DFT results

compound & symmetry & system & method & remark & result & experimental value \\
\hline
tetragonal Ta2Si (tantalum silicide) & I4/mcm, tetragonal & - & DFT-PBE & - & average volume per atom 16.2 Å3/atom & - \\
trigonal InGaAlP3 (indium gallium aluminum phosphide) & P3m1, trigonal & - & GFN1-xTB (tight binding) & - & B0 71 GPa & - \\
TaNbV2O10 & Pm & -1% uniaxial strain along [010] & revPBE & - & conduction-band effective mass 2.07 m₀ & - \\
litharge (PbO) & - & +1.5% isotropic strain within the (001) plane & PBE0@PBE & - & computed lowest direct band-gap energy E_dir 3.972 eV & unstrained PbO (P4/nmm): smallest direct gap 2.84 eV (300 K, optical absorption) \\
α-AgSbS2 & C2/c & +0.75% uniaxial strain along [001] & DFT-r2SCAN & - & average volume per atom 24.2 Å3/atom & unstrained AgSbS2 (C2/c): volume 23.17 Å³/atom (diffraction) \\
orthorhombic CaMgHfGe2 (calcium magnesium hafnium germanide) & Cmmm, orthorhombic & - & MACE-MPA-0 (machine-learned potential) & without LO-TO splitting & ω_max(Γ) 238 cm^-1 & - \\
hcp Zn & - & under 8 GPa pressure & vdW-DF-cx & - & electronic density of states near the Fermi level (within about 0.2 eV) 0.168 states/eV per atom; Fermi-surface average of vF 14.60 10⁵ m/s & - \\
tetragonal CuCrTe2 (copper chromium telluride) & P-4m2, tetragonal & - & SevenNet-0 (machine-learned potential) & - & lowest q = 0 optical phonon frequency ν_opt (minus sign if imaginary) 50.54 cm^-1 & - \\
VSnS4 & P-3m1 & -0.5% uniaxial strain along [1-100] & PBE+D3(BJ) & - & average volume per atom 19.6 Å3/atom & - \\
trigonal ordered LiCl0.5Br0.5 & P3m1, trigonal & - & DFT-PBEsol & without LO-TO splitting & ω_max(Γ) 369 cm^-1 & - \\
ReSeTe & P63mc & on the lattice of WSeTe & DFT-r2SCAN & - & electronic density of states near the Fermi level (within about 0.2 eV) 0.916 states/eV per atom & - \\
rock-salt TiC & Fm-3m & - & PW91 & - & computed bandgap 0.00 eV & - \\
tetragonal TiTaMo2 intermetallic & P4/mmm, tetragonal & - & PET-OMAD-S (machine-learned potential) & without LO-TO splitting & ω_max(Γ) 279 cm^-1 & - \\
monoclinic Fe3Co2Pd5 intermetallic & C2/m, monoclinic & +1.6% isotropic strain within the (100) plane & DFT (LDA) & - & electronic density of states near the Fermi level (within about 0.2 eV) 1.040 states/eV per atom; electron spin polarization in an energy window around EF -72.74 %; largest single-site spin moment (m_max) 2.982 Bohr magnetons & - \\
orthorhombic PdNiS2 (palladium nickel sulfide) & Pmm2, orthorhombic & same cell size and shape as PdPtS2 & DFT-PBEsol & doubtful & electronic density of states near the Fermi level (within about 0.2 eV) 0.368 states/eV per atom & - \\
trigonal ScBAlN3 & P3m1, trigonal & - & rev-vdW-DF2 & doubtful & hole conductivity effective mass (directional harmonic mean) 0.731 m₀ & - \\